Calculated properties

rhombohedral AlBN$_{2}$ (R3m), ε = +1.6% along [0001], all other strain components zero
functional: LDA
computed band gap E$_{g}$: 3.07 eV

reidite (ZrSiO$_{4}$) (I4$_{1}$/a), +2.4% (001) biaxial strain
functional: TASK
computed band gap E$_{g}$: 5.30 eV
observed: unstrained ZrSiO4 (I41/amd): band gap = 7.1 eV (estimate from synchrotron-excited luminescence spectra)

orthorhombic GaAlAsSb (Pmc2$_{1}$)
functional: SCAN0
computed band gap E$_{g}$: 1.65 eV

MgSiO$_{3}$ post-perovskite (Cmcm), +2% [010] uniaxial strain
functional: r²SCAN+D4
computed band gap E$_{g}$: 5.91 eV
observed: unstrained MgSiO3 (enstatite, Pbca): band gap = 8.8 eV (300 K, normal-incidence specular reflectance)

MgTiIrAl (F-43m), +0.8% biaxial strain in the (001) plane
functional: HSE06
computed band gap E$_{g}$: 1.57 eV

monoclinic Sb$_{3}$AlNAs$_{3}$ (Cm)
functional: MS-PBEl
remark: doubtful: so small a gap may close between the k-points
computed band gap E$_{g}$: 0.08 eV

triclinic KVOBr$_{3}$Cl (P1), -0.75% (001) biaxial strain
functional: HSE06
computed band gap E$_{g}$: 2.02 eV

MgAgSeSO6 (Cm)
functional: rMS-RPBEl
computed band gap E$_{g}$: 0.00 eV

tetragonal SiO$_{2}$ (I$\bar{4}$2d)
functional: HSE06
computed band gap E$_{g}$: 7.72 eV
observed: SiO2 (phase not stated): band gap = 9.0 eV (300 K)

B19 VPt (Pmma)
functional: r²SCAN+SOC
computed band gap E$_{g}$: 0.00 eV

tetragonal TiAuZn$_{2}$ (P4/mmm)
functional: vdW-DF3-opt1
computed band gap E$_{g}$: 0.00 eV

cubic CuSn$_{2}$ (Fm$\bar{3}$m)
functional: mBEEF
computed band gap E$_{g}$: 0.00 eV

Na2YInO4 (P2/m)
functional: HSE06
computed band gap E$_{g}$: 4.12 eV

anti-ThCr2Si2-type La$_{2}$BiO$_{2}$
functional: vdW-DF-C09
computed band gap E$_{g}$: 0.00 eV

rhombohedral Mg$_{3}$Nb$_{2}$O$_{8}$ (R$\bar{3}$m), same cell size and shape as Mg$_{3}$V$_{2}$O$_{8}$
functional: HSE06
computed band gap E$_{g}$: 5.93 eV

CaIn2P2 (R-3m)
functional: vdW-DF-cx
computed band gap E$_{g}$: 0.41 eV